First-principles data

[MACE-MPA-0 (machine-learned potential)] NaAgH2O2 (Pm) (remark: without LO-TO splitting): highest Γ-point phonon frequency = 3668 cm⁻¹
[PBE] SnWO5 (Pm), +0.5% biaxial strain in the (001) plane: calculated direct band gap = 0.760 eV
[PBE+D3(BJ)] MgCu2 (#139): cell volume per atom = 13 Å^3/atom; vs experiment: MgCu2 (Fd-3m): volume 14.42 Å³/atom (diffraction)
[revTPSS] Ge3Si3N8 (#146), -3.6% uniaxial strain along [0001] (remark: doubtful): harmonic mean of the directional hole effective masses = 1.259 m0
[PET-OMat-S (machine-learned potential)] Sb4S3Se3 (#10) (remark: doubtful: it includes the strain energy of another functional's geometry): ΔH_f = -0.2 eV/atom
[PBE] In2PAs (#122), +1.5% uniaxial strain along [001]: unit-cell parameter a = 6.041 Å, unit-cell parameter c = 12.31 Å, D_calc = 4.962 g cm⁻³, mean NN distance = 2.613 Å, shortest center-to-vertex distance in the As coordination polyhedron = 2.673 Å, maximum distance from As to its first-shell neighbors = 2.673 Å
[MACE-MPA-0 (machine-learned potential)] Sn4Se3S (Pm-3m), on the lattice of Pb4Se3S: G_VRH = 19.46 GPa, E_VRH = 48.74 GPa, C11 = 74.24 GPa, C12 = 12.13 GPa, C44 = 14.09 GPa, ν_H = 0.253
[PBEsol] PdNi2 (#71), +2% biaxial strain in the (010) plane: total magnetic moment per atom = 0.5 μB/atom
[PBE] Fe2Co3Au3 (#47), at 16 GPa: maximum distance from Fe to its first-shell neighbors = 2.720 Å, dilatation ΔV/V = -7.498 %
[PBE+D3(BJ)] In3GaTe4 (#156) (remark: doubtful: the gap is so narrow that the bands may be crossed or inverted): calculated direct band gap = 0.081 eV
[PBEsol] HfTiN2 (#187) (remark: doubtful): mean carrier speed at the Fermi energy = 4.265 10⁵ m/s
[PBE] WTiO4 (#65), -2% biaxial strain in the (010) plane: DOS within ~0.2 eV of E_F = 0.579 states/eV per atom, E(ε) − E(0) = 18.17 meV atom⁻¹, mean in-plane normal stress in the tension-positive convention = -13.39 GPa
[SCAN] PbVS3 (#221): DOS within ~0.2 eV of E_F = 0.612 states/eV per atom
[PBEsol] Cs4HfZrI12 (R-3m), +1% biaxial strain in the (10-10) plane: cell volume per atom = 43 Å^3/atom
[PBE] corundum-type indium(III) oxide, +1% biaxial strain in the (0001) plane: E(ε) − E(0) = 2.207 meV atom⁻¹, mean in-plane normal stress in the tension-positive convention = 2.842 GPa
[LDA] cobalt (Co) (#225) (remark: doubtful): B_0 = 270 GPa; vs experiment: bulk modulus 182 GPa (300 K)
[HSE03] Ge5Si3 (#156): calculated direct band gap = 0.809 eV
[PET-OMAD-S (machine-learned potential)] PtCu3Al8 (#21): lowest q = 0 optical phonon frequency ν_opt (minus sign if imaginary) = 59.74 cm⁻¹
[LDA] rock-salt zinc sulphide (remark: doubtful: it includes the strain energy of another functional's geometry): total energy with respect to the R3m structure (form 1) = 274.3 meV atom⁻¹
[PBEsol] ZrGe2SiO8 (#65): ΔH_f = -2.4 eV/atom
[r2SCAN] Zr6C5N (#164): DOS within ~0.4 eV of E_F = 0.151 states/eV per atom
[r2SCAN] Na2KInF6 (#225): calculated direct band gap = 5.524 eV
[GFN1-xTB (tight binding)] hcp rhodium metal (#194), at 4.5 GPa: lowest q = 0 optical phonon frequency ν_opt (minus sign if imaginary) = 97.70 cm⁻¹
[PBEsol] Ga5Sb4Bi (#8): cell volume per atom = 29 Å^3/atom